Calculations on NbMo4Si (space group Amm2) with HISS yield a D(E) averaged from about 0.2 eV below to about 0.2 eV above E_F of 0.559 states/eV per atom.
Calculations on ReRh2 (space group No. 71) with HISS (remark: without LO-TO splitting) yield a highest Γ-point phonon frequency of 256 cm^-1.
With r2SCAN meta-GGA, we obtain for FeRhCoSi (space group F-43m) (+2% uniaxial strain along [001], other dimensions held) a lowest zone-centre optic mode frequency (negative when imaginary) of 195.2 cm^-1.
With DFT (PBEsol), we obtain for Y2ScRh3Ni3In3 (space group Imm2) (remark: without LO-TO splitting) a highest Γ-point phonon frequency of 235 cm^-1.
Calculations on cubic titanium carbide (-0.75% uniaxial strain along [001]) with DFT (PBEsol) yield a lowest zone-centre optic mode frequency (negative when imaginary) of 537.7 cm^-1, a phonon contribution to the basal-plane electrical resistivity at 300 K of 12.33 μΩ cm, an e-ph resistivity at 300 K (I ∥ c) of 12.01 μΩ cm, an electron-phonon coupling parameter of 0.195 and an electron MFP at 300 K of 22.15 nm. Experiment gives unstrained TiC (Fm-3m) a resistivity of 50 μΩ cm (293 K, density 4.5 g/cm3) and a resistivity of 58.8 μΩ cm (298 K).
Calculations on NaLi2AcP2 (space group No. 164) (-4.5% biaxial strain in the (0001) plane, other dimensions held) with r2SCAN meta-GGA (remark: without LO-TO splitting) yield a highest Γ-point phonon frequency of 434 cm^-1.
With SevenNet-0 (machine-learned potential), we obtain for Cd2Zn3Se4Te (space group No. 160) (on the lattice of Mg2Zn3Se4Te) a lowest zone-centre optic mode frequency (negative when imaginary) of 20.44 cm^-1.
Calculations on ZrSe2Br2 (space group C2/m) (-1.2% biaxial strain in the (001) plane) with DD-RSH-CAM+SOC yield a computed minimum vertical band gap of 2.530 eV.
Calculations on AgAlS2 (space group Pna21) with r2SCAN meta-GGA yield a mean atomic volume of 21.3 A^3/atom. Measurements on AgAlS2 (P3m1) find a volume of 18.14 Å³/atom (diffraction).
Calculations on TiZnAl (space group No. 187) (on the lattice of TiZnGa) with HSE06 hybrid DFT yield a computed band-gap energy of 0.00 eV.
Calculations on ScHfIr2 (space group No. 139) with PET-OMat-S (machine-learned potential) yield a bulk modulus B_0 of 185 GPa.
With CHGNet 0.3.0 (machine-learned potential), we obtain for Nb2C (space group P-3m1) (-1.2% uniaxial strain along [0001]) a mean atomic volume of 14.4 A^3/atom.